Calculated properties

Crystal; Space group; System; Functional; ΔEf [eV/atom]; observed
β-cristobalite SiO2; I-42d; -; r²SCAN; -3.06; SiO2 (P3121): formation enthalpy = -910.9 kJ/mol (298 K, Kubaschewski thermochemical tables)
PbP2O6; C2; -; r²SCAN; -2.15; -
Zr2HS3Br3; Cm; -; r²SCAN+rVV10; -1.39; -
ScNiSi; Pnma; -; r²SCAN+rVV10; -0.92; -
BaCuSb2; P4/nmm; -; r²SCAN+rVV10; -0.63; -
Be7SiN6; Pmn2_1; -; r²SCAN; -1.23; -
Ra2TiO4; C2/m; -; r²SCAN; -3.17; -
Li5NdB16O28; P1; -; r²SCAN; -2.63; -
NaAuF4; I4_1/a; -; r²SCAN; -1.85; -
KNa4In2; C2/m; -; r²SCAN; -0.10; -
orthorhombic PdS2; -; -; optB86b-vdW; -0.31; formation enthalpy = -81.2 kJ/mol, or -0.281 eV/atom (298 K)
RbAgHgS2; Cmme; -; r²SCAN+rVV10; -0.58; -
cotunnite-type SnCl2; Pnma; -; r²SCAN+rVV10; -1.21; formation enthalpy = -325.1 kJ/mol (298 K)
Li3Ir; Fm-3m; -; LDA; 0.07; -
Ga2OSe2; P-3m1; -; r²SCAN+rVV10; -1.04; -
CaRuSn; P4/nmm; -; r²SCAN+rVV10; -0.45; -
Bi2MgI2; P-3m1; -; r²SCAN+rVV10; -0.68; -
CsLiHfTe3; Cmcm; -; r²SCAN; -1.17; -
Y2Zr2TcH6; I4/mmm; -; r²SCAN; -0.65; -
LuAlSi; Cmcm; -; r²SCAN; -0.63; -
HBO2; Pna21; -; r²SCAN; -1.94; HBO2 (phase not stated): formation enthalpy = -794.25 kJ/mol (298.15 K)
CaCuI3; C2/m; -; r²SCAN+rVV10; -1.12; -
La2ThIn; P4/mmm; -; PBEsol; -0.24; -
LuTiNbO6; R3; -; HSE06; -3.10; -
Cu3Be2H; I-4m2; -; r²SCAN; 0.03; -
V3Re3OsSi; R-3m; -; PBEsol; -0.34; -
Pb2SBr2; R-3m; -; r²SCAN+rVV10; -0.87; -
Mg3GaH; Pm-3m; -; r²SCAN; -0.03; -
PbO; Fm-3m; -; HSE06; -0.75; PbO (α, tetragonal, P4/nmm): formation enthalpy = -1.13 eV/atom
Sn3Se2Br2; R-3m; -; r²SCAN+rVV10; -0.57; -
AgIO3; Pnma; -; r²SCAN; -0.30; AgIO3 (Pca21): formation enthalpy = -171.1 kJ/mol (298 K)
Ag6GaO2; P-3m1; no spin; r²SCAN; -0.60; -